DFT results

| formula | space group | functional | remark | result | measured |
|---|---|---|---|---|---|
| black P | - | r2SCAN+D3(BJ) | without LO-TO splitting | top zone-centre optical mode 481 cm-1 | highest zone-centre phonon = 467 cm⁻¹ (orthorhombic A17 black phosphorus, Raman) |
| Ca2PbS3 | P-3m1 | PBEsol | - | θD from the mean sound velocity 331.1 K | - |
| BeZnTeS | Pm | r2SCAN | - | highest Gamma-point phonon wavenumber of the calculated cell 519.1 cm-1; excess enthalpy over a mechanical mixture of Pmn21 BeZnTe2 and Pmn21 BeZnS2 85.86 meV atom⁻¹ | - |
| LuLiSSe | R-3m | PBEsol | - | lowest zone-center optical phonon frequency (negative if imaginary) 60.78 cm-1; one-third of the trace of the high-frequency dielectric tensor 6.589; long-wavelength index of refraction (isotropic average) 2.567; birefringence n∥ − n⊥ relative to the optic axis -0.095 | - |
| RbCuO | Cmcm | r2SCAN | - | cell volume per atom 23.5 A^3/atom | RbCuO (I4/m): volume = 22.12 Å³/atom (diffraction) |
| SrMg2SbBi | P3m1 | PBEsol | - | effective mass of electrons 0.29 m_0 | - |
| LuTaC2 | R-3m | PBEsol | without LO-TO splitting | top zone-centre optical mode 690 cm-1 | - |
| YInGe2O7 | C2 | HSE06 | - | Ge–neighbour distance averaged over the 4 closest atoms 1.750 Å | - |